Computed values

Cs2AgNbSe4 (Fddd) by r2SCAN+rVV10 → formation energy -1.11 eV atom⁻¹
ThV2O6 (C2/m) by DFT (r2SCAN) → formation energy -3.12 eV atom⁻¹
tetragonal copper indium gallium telluride (Cu2InGaTe4) (I-4) by DFT (r2SCAN) → rigidity modulus 25 GPa, E 64 GPa
hexagonal Sr-Au compound SrAu5 (P6/mmm) by DFT (r2SCAN) → volume 21.3 Å^3/atom [experimental value: volume = 21.10 Å³/atom (diffraction)]
MnAs2O4 (P21), double counting: following, kelvin: 600 by PBEsol+DMFT at 600 K, paramagnetic → paramagnetic DFT+DMFT gap 4.3 eV, largest persistent on-site moment along one axis in the paramagnetic DMFT solution 4.8 μ_B, largest equal-time local moment along one axis in DMFT 4.86 μ_B
tetragonal niobium vanadium carbide (NbV4C4) (I4/m) by DFT (PBEsol) → net magnetic moment μ 0.00 μB/atom
tetragonal rubidium iron chloride (Rb3FeCl5) (I422) by a study of an altermagnet's splitting in HSE06 (with r2SCAN+U+rVV10's k-mesh correction) (remark: from a coarse k-mesh) → average altermagnetic splitting ⟨ΔE⟩ from HSE06 0.001 eV
KAsSe2 (Cc) by DFT (PBE) → net magnetic moment μ 0.00 μB/atom
tetragonal UPSe (P4/nmm) by r2SCAN+rVV10 → density 8.98 g/cm^3, energy relative to competing phases -49 meV/atom, energy of cohesion 5.38 eV atom⁻¹, Fermi-level density of states 0.63 per eV per atom
monoclinic RbGeCl3 (rubidium germanium trichloride) (P21/m) by DFT (PBE) → calculated band gap 3.75 eV [experimental value: optical gap = 3.9 eV (powder, UV-visible absorption edge)]
trigonal gadolinium bismuth telluride (GdBi6Te2) (P-3m1) by DFT (r2SCAN) → formation energy -0.45 eV atom⁻¹
Zr2CuP (P21/m) by DFT (PBEsol) → formation energy -0.81 eV atom⁻¹
hexagonal sodium niobium sulfide (NaNbS2) (P63/mmc) by hybrid DFT (HSE06) → calculated band gap 1.15 eV
Na3Ca(SO4)2F (Fmm2) by DFT (PBEsol) → volume 13.2 Å^3/atom
Ba4Bi2Te (I-42d), no spin by DFT (r2SCAN) → density 6.05 g/cm^3, energy of cohesion 3.62 eV atom⁻¹
PdB (P63/mmc) by DFT (r2SCAN) → net magnetic moment μ 0.00 μB/atom